First-principles data

We ran DFT-PBEsol on Cs<sub>2</sub>TeCl<sub>4</sub>I<sub>2</sub> (I4/mmm, #139) (under 1.5 GPa) and found that its atomic volume is 33 Å³ per atom.

When GeSi<sub>6</sub>C (R3m, #160) (+1.6% [1-100] uniaxial strain) is calculated with BEEF-vdW, the atomic volume is 19 Å³ per atom.

We ran r2SCAN+rVV10 on HgCdSSe (P3m1, #156) and found that its atomic volume is 27 Å³ per atom.

When SiSe2 (I-42d) (+3.6% biaxial strain in the (001) plane) is calculated with WC, the atomic volume is 26 Å³ per atom. Experimentally, unstrained SiSe2 (Ibam) has a volume of 28.25 Å³/atom (diffraction).

When BaCaSn2O6 (Imm2) is calculated with r2SCAN+D3(BJ), the atomic volume is 13 Å³ per atom.

When GaIn<sub>4</sub>AsP<sub>4</sub> (Imm2, #44) is calculated with PET-OMat-S (machine-learned potential), the atomic volume is 26 Å³ per atom.

When Zr6N2O (P-31m) is calculated with rMS-RPBEl, the atomic volume is 16 Å³ per atom.

When NbScO<sub>4</sub> (Pnc2, #30) is calculated with DFT-PBEsol, the atomic volume is 12 Å³ per atom.

When Li3H3I2ClBr3 (Cm) (+0.5% biaxial strain in the (001) plane) is calculated with DFT-PBEsol, the atomic volume is 25 Å³ per atom.

We ran rev-vdW-DF2 on Ga<sub>2</sub>Al<sub>2</sub>Sb<sub>3</sub>P (Cmm2, #35) and found that its atomic volume is 27 Å³ per atom.

We ran PET-OMAD-S (machine-learned potential) on Sn (C2/m, #12) and found that its atomic volume is 36 Å³ per atom. As measured, Sn (I41/amd) has a volume of 27.06 Å³/atom (298 K, diffraction).

We ran r2SCAN+rVV10 on NiCoRhTi (Pmmm, #47) and found that its atomic volume is 12 Å³ per atom.

When SrClI (P4/nmm, #129) is calculated with DFT (LDA), the atomic volume is 29 Å³ per atom.

We ran HISS on Ta<sub>2</sub>Si (P-3m1, #164) ((10-10) plane strained biaxially by -2%) and found that its atomic volume is 17 Å³ per atom.

We ran DFT-r2SCAN on WVGe<sub>2</sub>Si<sub>2</sub> (C2/m, #12) and found that its atomic volume is 14 Å³ per atom.

When Pt<sub>2</sub>RbCsFr<sub>2</sub>H<sub>4</sub> (Amm2, #38) is calculated with PET-MAD-S 1.6 (machine-learned potential), the atomic volume is 27 Å³ per atom.

We ran DFT-r2SCAN on HfBaAs<sub>2</sub>O<sub>8</sub> (C2/m, #12) (under 8 GPa) and found that its atomic volume is 14 Å³ per atom.

When Cu<sub>2</sub>AgAsS<sub>4</sub> (Pmn2<sub>1</sub>, #31) is calculated with DFT-PBEsol, the atomic volume is 19 Å³ per atom.

We ran DFT-r2SCAN on SrCaMgPBi (Cmc2<sub>1</sub>, #36) and found that its atomic volume is 29 Å³ per atom.

We ran DFT (LDA) on GeTe<sub>2</sub> (P-3m1, #164) and found that its atomic volume is 27 Å³ per atom.

We ran DFT-r2SCAN on LiSb<sub>3</sub>O<sub>4</sub>I<sub>2</sub> (Amm2, #38) and found that its atomic volume is 20 Å³ per atom.

When CdHg<sub>4</sub>Te<sub>5</sub> (I-4m2, #119) is calculated with PET-OMAD-S (machine-learned potential), the atomic volume is 35 Å³ per atom.

We ran BEEF-vdW on Ge<sub>3</sub>Sn (P3m1, #156) and found that its atomic volume is 28 Å³ per atom.

We ran DFT-PBEsol on SiGe (R-3m, #166) and found that its atomic volume is 21 Å³ per atom.

We ran DFT-HSE06 on AgZrGe<sub>2</sub> (P4/nmm, #129) and found that its atomic volume is 18 Å³ per atom.

When Li<sub>2</sub>RbSb (Amm2, #38) is calculated with DFT (LDA), the atomic volume is 28 Å³ per atom.

We ran SCAN+rVV10 on GaAgGeSe<sub>4</sub> (I-4, #82) (+2.4% [100] uniaxial strain) and found that its atomic volume is 25 Å³ per atom.

We ran DFT-PBEsol on Al<sub>3</sub>W (Pm-3m, #221) and found that its atomic volume is 15 Å³ per atom.

When TaLuSe<sub>4</sub> (P2/c, #13) (-1% [010] uniaxial strain) is calculated with PET-OMat-S (machine-learned potential), the atomic volume is 25 Å³ per atom.

We ran optB88-vdW on ZnBeS<sub>2</sub> (P-4m2, #115) and found that its atomic volume is 17 Å³ per atom.

When Ag<sub>5</sub>Zr (Cmmm, #65) is calculated with DFT-r2SCAN, the atomic volume is 18 Å³ per atom.

When ZnHgCd<sub>2</sub>Se<sub>4</sub> (Cm, #8) ((001) plane strained biaxially by -0.8%) is calculated with DFT (LDA), the atomic volume is 26 Å³ per atom.